Simulation summary

Cu₂NiSn [Pm] by DFT-PBEsol → a 4.674 Å, unit-cell parameter b 4.271 Å, lattice constant c 5.324 Å, ρ 9.515 g cm⁻³, avg. NN distance rNN 2.578 Å, conventional-cell β 90.52 °
HfGe₂SiO₈ [P2/m] by DFT-PBEsol → me* 0.38 m0
SiGe [Amm2], +1.2% biaxial strain parallel to (100) by DFT-PBE → strain energy per atom 3.377 meV/atom, mean in-plane normal stress in the tension-positive convention 2.014 GPa
Ga₅AlP₂As₄ [R3], P = 4 GPa by DFT-PBE → atomic volume 21.8 Å³/atom
NbP [I4₁md], -3% biaxial strain parallel to (001) by optB88-vdW (remark: without LO-TO splitting) → maximum zone-center phonon frequency (no LO-TO splitting) 394 cm⁻¹ [measured: unstrained NbP (non-centrosymmetric body-centred tetragonal (NbAs type), I41md): highest zone-centre phonon = 389.2 cm⁻¹ (single crystal, 300 K, polarized micro-Raman)]
LiLaCdP₂ [Pmmm] by DFT-r2SCAN → bulk modulus K 65 GPa
TaWC₂ [P4/mmm] by PET-OMat-S (machine-learned potential) → elastic modulus C44 125.3 GPa
EuSiSb₂ [P3m1] by SevenNet-l3i5 (machine-learned potential) (remark: doubtful: it relaxed to a cell whose proportions differ from the given one's by over 8%) → GH 6.31 GPa, E_Hill 17.61 GPa, elastic modulus C11 34.05 GPa, elastic modulus C12 18.77 GPa, elastic modulus C13 24.16 GPa, elastic modulus C33 65.05 GPa
Cu₂AlGaS₄ [I-4] by PBE+D3 → me* 0.18 m0
TaNbMo3 [Cm], -1% uniaxial strain along [010] by DFT-PBEsol → atomic volume 16.1 Å³/atom
CuPt-ordered InGaP2 [R3m] by DFT-PBE → a 4.053 Å, lattice constant c 19.93 Å, ρ 4.331 g cm⁻³, avg. NN distance rNN 2.434 Å, shortest Ga–neighbor distance in the first coordination shell 2.378 Å, longest Ga–neighbour distance in the first coordination sphere 2.454 Å
Gd₂SiWO₈ [I-4], P = 4 GPa by DFT-PBEsol → a 5.044 Å, lattice constant c 10.92 Å, ρ 7.823 g cm⁻³, avg. NN distance rNN 1.828 Å, shortest Gd–neighbor distance in the first coordination shell 2.289 Å, longest Gd–neighbour distance in the first coordination sphere 2.430 Å
Ag₂NiSn [Fm-3m] by PET-OMat-S (machine-learned potential) → elastic modulus C11 79.37 GPa, elastic modulus C12 100.9 GPa, elastic modulus C44 44.67 GPa
rhombohedral BiFeO₃, +2.4% biaxial strain parallel to (0001) by PBE+U → magnetic moment per atom 0.00 μ_B/atom [measured: BiFeO3 (perovskite): saturation moment per atom = 0.01 μB (in a saturating field, 5 K, weak ferromagnetism of canted antiferromagnet, epitaxial film, SQUID magnetometry)]
WMo [Cmmm] by DFT-PBEsol → a 3.141 Å, unit-cell parameter b 4.447 Å, lattice constant c 4.442 Å, ρ 14.98 g cm⁻³, avg. NN distance rNN 2.720 Å
MgMn [Pm-3m] by LAK → DOS within ~0.4 eV of EF 0.354 states/eV per atom, maximum local spin moment 4.190 μB
Hf₃ZrN₂ [Amm2], P = 15 GPa by DFT-PBEsol → atomic volume 14.3 Å³/atom
LaGaTe₃ [P3m1] by PBE+D3(BJ) (remark: without LO-TO splitting) → maximum zone-center phonon frequency (no LO-TO splitting) 219 cm⁻¹
SrSc₂TiO₆ [R32] by DFT-r2SCAN → ρ 4.208 g cm⁻³, avg. NN distance rNN 1.968 Å, a 5.568 Å, lattice constant c 14.17 Å, average Sr-site bond length (3 nearest neighbors) 2.360 Å
chalcopyrite MgGeP₂ by HSE06@PBE → calculated VBM–CBM gap 2.05 eV [measured: MgGeP2 (sphalerite, F-43m): band gap = 2.0 eV]
Cd₂MgSe₃ [I-4m2] by WC → calculated VBM–CBM gap 1.04 eV
Ga₃PAs₂ [P3m1] by WC → atomic volume 22.2 Å³/atom
CuCl₂ [P4/mmm] by GFN1-xTB (tight binding) → atomic volume 23.5 Å³/atom [measured: CuCl2 (C2/m): volume = 21.92 Å³/atom (diffraction)]
GeSi₆ [R3m], +2% biaxial strain parallel to (0001) by Tersoff (force field) → atomic volume 21.0 Å³/atom
NbS₂Cl₂ [C2/m], uniaxial strain ε = -0.8% along [100] by r2SCAN+D3(BJ) → me* 2.01 m0
Ni₄Bi₃Sb [P-6m2], uniaxial strain ε = +1.5% along [1-100] by PET-MAD-S 1.6 (machine-learned potential) → atomic volume 18.9 Å³/atom
TiNb₂N₃ [I4/mmm] by PET-OMat-S (machine-learned potential) (remark: without LO-TO splitting) → maximum zone-center phonon frequency (no LO-TO splitting) 539 cm⁻¹
Janus SnSSe [P3m1], +1% biaxial strain in the (0001) plane by r2SCAN+D3(BJ) → atomic volume 24.8 Å³/atom
LuTaS₂Se₂, 2D sheet, same cell size and shape as InTaS₂Se₂ by DFT-PBE → WF 5.74 eV
LaAuSb₂ [P4/nmm] by DFT-PBEsol → DOS within ~0.2 eV of EF 0.297 states/eV per atom, GH 34.07 GPa, E_Hill 88.74 GPa, elastic modulus C11 125.1 GPa, elastic modulus C12 54.38 GPa, elastic modulus C13 57.84 GPa
MnCoB₂ [Pmn2₁], uniaxial strain ε = +0.5% along [100] by DFT-PBEsol → longest Co–neighbour distance in the first coordination sphere 2.121 Å, mean lateral strain ε_lat -0.163 %
Mg2AsCl [P3m1] by DFT-PBEsol (remark: doubtful) → one-third of the trace of the high-frequency dielectric tensor 6.175